Calculated properties

We ran DFT (LDA) on CSi5 (Imm2) (at 1.5 GPa) and found that its cell volume per atom is 15.8 Å³/atom.
We ran BEEF-vdW on La2PtAl intermetallic (Amm2) and found that its cell volume per atom is 27.4 Å³/atom.
We ran PET-MAD-S 1.6 (machine-learned potential) on CaSrNF (R3m) and found that its cell volume per atom is 17.6 Å³/atom.
When Cd3Zn3S5Se (P3m1) is calculated with DFT-r2SCAN, the cell volume per atom is 22.9 Å³/atom.
When Hg2Li2PSb (R3m) (-1% uniaxial strain along [1-100]) is calculated with HISS+SOC, the cell volume per atom is 21.3 Å³/atom.
We ran DFT-PBEsol on Ta3CuAl2 intermetallic (P2/m) and found that its cell volume per atom is 15.7 Å³/atom.
When SrMg2CuGa (I4mm) is calculated with SOGGA11, the cell volume per atom is 25.4 Å³/atom.
We ran SevenNet-0 (machine-learned potential) on Sc5SbAs4 (Immm) and found that its cell volume per atom is 21.8 Å³/atom.
When Ni2P (P-62m) is calculated with DFT (LDA), the cell volume per atom is 10.5 Å³/atom. Experiment gives it a volume of 11.17 Å³/atom (diffraction).
We ran DFT (LDA) on CuGeNS (P6_3mc) and found that its cell volume per atom is 18.7 Å³/atom.
When MnAl (Pm-3m) is calculated with MACE-MPA-0 (machine-learned potential), the cell volume per atom is 13.1 Å³/atom.
We ran HSE06+D3(BJ) on S4Se2Sn2Zr (P3m1) (+3% uniaxial strain along [11-20]) and found that its cell volume per atom is 22.8 Å³/atom.
When Cs2MgSiTe4 (I-42m) is calculated with DFT-r2SCAN, the cell volume per atom is 38.7 Å³/atom.
We ran PET-OMat-S+D3(BJ) (machine-learned potential) on AsAu2InS4 (P1) and found that its cell volume per atom is 23.7 Å³/atom.
We ran DFT (LDA) on SnSi3 (tin silicide) (Cmcm) (-3% biaxial strain in the (001) plane) and found that its cell volume per atom is 21.7 Å³/atom.
We ran PET-MAD-S 1.6 (machine-learned potential) on ClFr2I4NbSe (I4mm) and found that its cell volume per atom is 40.7 Å³/atom.
We ran DFT-r2SCAN on TaWN2 (Pmc21) and found that its cell volume per atom is 12.3 Å³/atom.
When beta-NOTa is calculated with DFT-r2SCAN, the cell volume per atom is 10.7 Å³/atom. As measured, it has a volume of 10.76 Å³/atom (diffraction).
When W2IrPt intermetallic (P4/mmm) is calculated with vdW-DF-cx, the cell volume per atom is 15.0 Å³/atom.
We ran DFT-PBEsol on CaNi2As2 (calcium nickel arsenide) (I4/mmm) and found that its cell volume per atom is 16.0 Å³/atom.
We ran DFT-PBEsol on trigonal lithium hexafluorozirconate and found that its cell volume per atom is 11.0 Å³/atom. In experiments on it, the volume is 11.12 Å³/atom (diffraction).
We ran DFT-PBEsol on CaPbHf2O6 (calcium lead hafnium oxide) (Imm2) and found that its cell volume per atom is 13.2 Å³/atom.
We ran PET-OMat-S (machine-learned potential) on Ag2Cu3Ge (R-3m) and found that its cell volume per atom is 14.6 Å³/atom.
We ran DFT-r2SCAN on CdGaSbS (R3m) and found that its cell volume per atom is 27.2 Å³/atom.
When CNNb4 (Cmmm) is calculated with DFT-PBEsol, the cell volume per atom is 13.7 Å³/atom.
We ran vdW-DF3-opt2 on BrCd2ClF4Na2 (I4mm) and found that its cell volume per atom is 20.0 Å³/atom.
When TbY2Si6 (terbium yttrium silicide) (R-3m) is calculated with PET-OMat-S (machine-learned potential) (remark: not the ground state), the cell volume per atom is 19.2 Å³/atom.
When Ba3In2Zn intermetallic (P4/mmm) is calculated with PET-OMAD-S (machine-learned potential), the cell volume per atom is 34.9 Å³/atom.
When silver(I) fluoride (AgF) (P6_3/mmc) (-2.4% biaxial strain in the (0001) plane) is calculated with DFT-r2SCAN, the cell volume per atom is 13.8 Å³/atom. In the lab, unstrained AgF (Fm-3m) shows a volume of 14.89 Å³/atom (diffraction).
When BaLaPt2Zn2 (P-3m1) is calculated with DFT-HSE06, the cell volume per atom is 24.6 Å³/atom.
When TiPdZnIn (F-43m) is calculated with DFT-PBEsol, the cell volume per atom is 16.1 Å³/atom.
When WRh5 intermetallic (P-62m) is calculated with DFT-PBEsol, the cell volume per atom is 13.8 Å³/atom.